Calculated properties

[PBE] orthorhombic ZnAgCa2 (Amm2, No. 38) (remark: doubtful: it includes the strain energy of another functional's geometry): enthalpy of formation = -0.3 eV per atom
[PBEsol] tetragonal Cu2SrSb2 (P4/nmm, No. 129), (100) slab, film thickness 6.8 Å: γ_surf = 0.7 J/m^2
[HSE06@PBE] LiLa2TaO6 (P21/c), (010) surface, 8.6 Å film: computed smallest direct gap = 5.119 eV
[PBEsol] hexagonal InSc2 (P63/mmc, No. 194), (11-20) slab, film thickness 5.1 Å: D(E) averaged from about 0.2 eV below to about 0.2 eV above EF = 1.928 states/eV per atom
[PBE] cobalt disilicide, (111) film, thickness ≈ 12 Å, Cu substituted for the outermost Si (remark: doubtful): D(E) averaged from about 0.2 eV below to about 0.2 eV above EF = 0.456 states/eV per atom
[r2SCAN+SOC] orthorhombic W3V (Cmmm, No. 65), (010) slab, film thickness 4.4 Å: computed bandgap energy = 0.0 eV
[PBE0@PBE] tetragonal SnZrBa2O6 (P4/mmm, No. 123): computed largest gap near EF = 4.802 eV, computed ε(lowest unoccupied) − ε(highest occupied) = 4.802 eV [experiment: BaZr0.5Sn0.5O3 (alloy, Pm-3m): band gap = 4.2 eV (UV-vis diffuse reflectance at room temperature)]
[PBEsol] trigonal MgCdSTe (P3m1, No. 156), (11-20) slab, film thickness 6.5 Å: γ_surf = 0.3 J/m^2
[PBEsol] monoclinic Mg6Sb2PAs (C2/m, No. 12) (remark: doubtful: the cell and its end members may not have kept one structure): excess enthalpy over a mechanical mixture of R-3m Mg6P3As and R-3m Mg6Sb3As = 3.915 meV atom⁻¹
[PBE] CuPt-ordered In0.5Ga0.5As (R3m, No. 160), (11-20) slab, film thickness 8.3 Å: electron affinity χ = 3.9 eV
[PBEsol] Pb3S2Se (I4/mmm), Cl substituting for Se, 1 in 5: substitution energy E_sub = -0.3 eV
[HSE03] monoclinic Ga2InAl7P10 (Pm, No. 6) (remark: doubtful: it includes the strain energy of another functional's geometry): excess enthalpy over a mechanical mixture of R3m In4GaP5 and R3m Al4GaP5 = 4.360 meV atom⁻¹
[PBE] rhombohedral Ca2PI (R-3m, No. 166), (11-20) slab, film thickness 8.6 Å: γ_surf = 0.7 J/m^2
[HSE06] m-hafnium oxide, (010) slab, film thickness 5.2 Å: electron affinity χ = 1.7 eV [experiment: HfO2 (phase not stated): electron affinity = 2.7 eV]
[PET-OMat-S (machine-learned potential)] zinc-blende indium arsenide, neutral In monovacancy (VIn), 32-atom simulation cell, In-rich chemical potentials: defect formation energy = 3.1 eV
[PBE+D3(BJ)] rhombohedral Ga2CS (R3m, No. 160), Sb substitutional on S (SbS), 1 of 7 replaced: a = 3.533 angstrom, c lattice constant = 18.71 angstrom, mean dopant-site bond length (CN = 4) = 2.543 angstrom, relative change in volume per atom = 2.784 %